DFT results

Task: estimate the MACE-MPA-0+D3(BJ) (machine-learned potential) result for ordered LiCl0.25I0.75 (P3m1).
Answer: shear modulus (VRH average) 6.10 GPa, VRH Young's modulus 16.18 GPa, elastic stiffness coefficient c11 30.22 GPa, elastic stiffness coefficient c12 18.55 GPa, elastic stiffness coefficient c13 8.11 GPa and elastic stiffness coefficient c33 18.79 GPa

Q: What does PBEsol give for orthorhombic ZnGeN2 (+3% biaxial strain parallel to (001), zero out-of-plane strain)?
A: The nearest-neighbor distance averaged over all atoms is 1.934 Å, the minimum first-shell distance around Ge is 1.886 Å and the maximum first-shell Ge–neighbour separation r_max is 1.905 Å.

Task: estimate the PBEsol result for ordered W3Ga0.5Al0.5 (Pm-3).
Answer: E_form -0.02 eV per atom

Task: estimate the optB88-vdW result for CuBiTeCl2 (Cmcm).
Answer: shear modulus (VRH average) 12.36 GPa, VRH Young's modulus 32.73 GPa and ν_VRH 0.324

Task: estimate the PBE0 result for ordered Sn0.5Si0.5C (P-4m2) ((001) in-plane biaxial strain of +2.4%).
Answer: calculated band gap 3.03 eV

Q: What does PBE+U give for Mn2FeB2O6 (Pnnm)?
A: The cell volume per atom is 10.7 Å³ per atom.

Q: What does TPSS give for ordered MgBr1.5I0.5 (P-6m2)?
A: The electron effective mass is 0.30 m_e.

Q: What does PBEsol give for AgCrO2 (C2/m) ((010) in-plane biaxial strain of -1.5%)?
A: The cell volume per atom is 11.3 Å³ per atom.
In experiments on unstrained AgCrO2 (R-3m), the volume is 11.90 Å³/atom (diffraction).